DFT results

Crystal  Symmetry  System  Theory  Remark  Result  experimental value
V2O5  Pbam, orthorhombic  -  DFT-PBEsol  doubtful: it relaxed to a cell whose proportions differ from the given one's by over 8%  electron effective mass m* 0.88 m_0  -
Nb3InN  Cmcm, orthorhombic  -  hybrid DFT (HSE06)  -  electronic DOS in a window of about ±0.2 eV centered on the Fermi energy 0.509 states/eV per atom; Voigt–Reuss–Hill shear modulus 51.45 GPa; Young's modulus (Voigt–Reuss–Hill average) 140.6 GPa; ν_VRH 0.366; longitudinal sound speed in the polycrystalline material 5.333 km s⁻¹; isotropic aggregate VS 2.452 km s⁻¹  -
Nb4Ag  Fmmm, orthorhombic  -  DFT (r2SCAN)  -  cell volume per atom 17.8 Å³/atom  -
Ag5SnSb  P4/mmm, tetragonal  -  vdW-DF-cx  -  electronic DOS in a window of about ±0.2 eV centered on the Fermi energy 0.294 states/eV per atom  -
NbWNi2Rh2  Imm2  -  hybrid DFT (HSE06)  -  calculated bandgap energy 0.00 eV  -
SnPb4S5  R-3m, rhombohedral  -  MACE-MPA-0 (machine-learned potential)  -  formation enthalpy -0.51 eV atom⁻¹  -
TiCu2Al  P4/mmm, tetragonal  -  rMS-RPBEl  -  electronic DOS in a window of about ±0.2 eV centered on the Fermi energy 0.479 states/eV per atom; mean Fermi velocity ⟨vF⟩ 5.722 10⁵ m/s; spin polarization near EF 10.64 %; maximum local spin moment 0.695 μ_B  -
YGaSnSi  P4/mmm, tetragonal  +1% biaxial strain in the (110) plane  r2SCAN+D3(BJ)-ATM  -  cell volume per atom 21.1 Å³/atom  -
Ti4AlC2Te  P-6m2, hexagonal  -  DFT (r2SCAN)  -  electronic DOS in a window of about ±0.2 eV centered on the Fermi energy 0.299 states/eV per atom  -
PdCdCu3  C2/c, monoclinic  -  MACE-MPA-0 (machine-learned potential)  without LO-TO splitting  highest phonon wavenumber at q = 0 (without LO–TO splitting) 214 cm-1  -
In2Ga2STe5  Cm  +3% biaxial strain in the (100) plane  hybrid DFT (HSE06)  -  cell volume per atom 34.8 Å³/atom  -
PtPdFe3  I4mm  -  EAM (force field)  -  Voigt–Reuss–Hill shear modulus 51.68 GPa; Young's modulus (Voigt–Reuss–Hill average) 141.4 GPa; ν_VRH 0.368; longitudinal sound speed in the polycrystalline material 4.441 km s⁻¹; isotropic aggregate VS 2.029 km s⁻¹; Debye characteristic temperature from elastic data 294.1 K  -
C2H5O3Re  P2_1/c, monoclinic  at 3 GPa  rVV10  doubtful: two programs disagree under rVV10  orientationally averaged effective hole mass (harmonic average) 4.700 m_0  -
NaAlSi  P4/nmm  +2% biaxial strain in the (001) plane, other dimensions held  DFT-PBEsol  -  average nearest-neighbour interatomic distance 2.768 Å; smallest first-neighbour distance of sodium 3.142 Å; longest Na bond length in the first coordination shell 3.577 Å  -
Cs4CrTe4  I-42m, tetragonal  -  DFT-PBEsol  -  orientationally averaged effective hole mass (harmonic average) 2.534 m_0; maximum local spin moment 2.207 μ_B; MAE per atom (> 0 for easy axis) 0.007 meV atom⁻¹; K_MCA (> 0 for an easy axis) 0.025 MJ/m³; mL (most magnetic element) -0.006 μ_B  -
C5H5NO3S  P21/c  at 4 GPa  r2SCAN+D3(BJ)  -  unit-cell edge length a 4.903 Å; b-axis lattice constant 14.40 Å; length of lattice vector c 7.590 Å; density ρ 2.115 g/cm³; average nearest-neighbour interatomic distance 1.192 Å; smallest first-neighbour distance of carbon 1.072 Å  C5H5NO3S (P21/c): a = 5.428 Å (single crystal, 298 K, single-crystal X-ray diffraction, on the paper's own axes)